DFT results

[MACE-MPA-0 (machine-learned potential)] MnGeO3 (R3c, No. 161), pressurized to 2.5 GPa (remark: not the ground state): mean atomic volume = 10.4 Å^3/atom [measured: MnGeO3 (Pbca) at ambient pressure: volume = 12.20 Å³/atom (diffraction)]
[PBEsol] W6Mo (Fmmm, No. 69), (010) plane strained biaxially by -1%: mean atomic volume = 15.5 Å^3/atom
[PBE] zinc-blende InP (F-43m), +1% biaxial strain in the (001) plane: calculated band gap = 0.33 eV [measured: unstrained InP (zincblende, F-43m): band gap = 1.42 eV]
[PBE+U] MnCo2Cr2O8 (C2/m, No. 12): mean atomic volume = 10.7 Å^3/atom
[HSE06] anatase TiO2 (I41/amd): calculated band gap = 3.64 eV [measured: band gap = 3.2 eV (anatase)]
[PBEsol+D3(BJ)] GeSiCSn (Pmn21), +1% uniaxial strain along [001]: mean atomic volume = 17.9 Å^3/atom
[RPBE] ordered MgSn0.5Si0.5N2 (C2, No. 5): calculated band gap = 2.34 eV
[PET-OMAD-S+D3(BJ) (machine-learned potential)] In4Ga3As7 (R3m, No. 160), ordered, space group R3m, 29% unlike pairs: Voigt–Reuss–Hill shear modulus = 28.32 GPa, E_VRH = 73.72 GPa, stiffness matrix element C11 = 104.4 GPa, stiffness matrix element C12 = 41.32 GPa, stiffness matrix element C13 = 36.40 GPa, stiffness matrix element C33 = 120.2 GPa
[LDA] EuBi3 (P4/mmm), on the lattice of EuSn3: net magnetization = 0.00 μB/atom
[PBE+D3(BJ)] SiSbCl (Ima2, No. 46), pressurized to 1 GPa: density = 4.234 g/cc, mean NN distance = 2.557 Å, average distance from the Sb site to its 2 nearest neighbors = 2.643 Å
[revPBE] HfSi3C4 (P3m1, No. 156): hole effective mass mh* harmonically averaged over directions = 2.173 m_0
[rev-vdW-DF2] TiMoN2 (P-6, No. 174), ε_[1-100] = -1.5%, uniaxial: N(E) within ~0.4 eV of EF = 0.183 states/eV per atom